| formula | space group | system | method | remark | result | measured |
|---|---|---|---|---|---|---|
| NbRu5CuAl5 | I-4m2 | - | r²SCAN+rVV10 | - | electronic DOS in a window of about ±0.4 eV centered on the Fermi energy 0.355 states/eV per atom | - |
| titanium dioxide(B) | C2/m, No. 12 | +1% axial strain along [100] at fixed cross-section | r²SCAN | - | electron effective mass m* 2.16 m_0 | unstrained TiO2 (anatase, I41/amd): electron mass 1 m_e (smallest effective mass, slightly oxygen-deficient) |
| Mn2SeTe | Cm | - | PBEsol+SOC | - | magnetization M 0.0 Bohr magnetons per atom | - |
| Ta3NbO10 | Cm | at 4 GPa | HSE | - | theoretical band gap 3.4 eV | - |
| TiSe5 | Cmcm | +2.4% biaxial strain in the (010) plane | r²SCAN+D3(BJ) | - | lattice constant a 3.648 Å; unit cell dimension b 13.29 Å; lattice constant c 12.42 Å; D$_{calc}$ 4.882 g cm⁻³; average nearest-neighbor distance 2.499 Å; min. Ti–1NN distance 2.627 Å | - |
| Ba$_{2}$YBiO$_{2}$Te$_{3}$ | Cm, No. 8 | - | r²SCAN | - | D$_{calc}$ 6.058 g cm⁻³; average nearest-neighbor distance 2.542 Å; lattice constant a 14.59 Å; unit cell dimension b 4.387 Å; lattice constant c 9.938 Å; conventional unit cell angle β 121.7 degrees | - |
| C12H8AuN5O3 | C2, no. 5 | - | r²SCANh | - | theoretical band gap 2.3 eV | - |
| carbon disulfide (CS$_{2}$) | P4$_{2}$/mnm, No. 136 | at p = 2 GPa | HSE06+D3 | without LO-TO splitting | ω$_{max}$(Γ) 1550 cm-1 | CS2 (Cmce) at ambient pressure: highest zone-centre phonon 1530 cm⁻¹ (ATR infrared) |
| La$_{3}$Ta$_{2}$N$_{5}$O$_{2}$ | I4/mmm, No. 139 | - | r²SCAN | - | electron effective mass m* 0.19 m_0 | - |
| MgPd$_{5}$Al$_{2}$ | I4/mmm, No. 139 | - | GGA-PBEsol | - | elastic stiffness c33 188.0 GPa; elastic stiffness c44 86.01 GPa; ν$_{VRH}$ 0.330; speed of sound (longitudinal, polycrystalline) 5.164 km/s; shear sound speed (polycrystalline) 2.601 km/s; Debye temperature from elastic wave velocities 356.1 K | - |
| La$_{2}$Cu$_{3}$Al$_{4}$Ge | P$\bar{4}$m2, No. 115 | - | r²SCAN | - | electronic DOS in a window of about ±0.2 eV centered on the Fermi energy 0.380 states/eV per atom | - |
| Li$_{4}$Co$_{3}$IrTe$_{8}$ | R$\bar{3}$m, No. 166 | - | r²SCAN+rVV10 | - | electronic DOS in a window of about ±0.4 eV centered on the Fermi energy 0.288 states/eV per atom | - |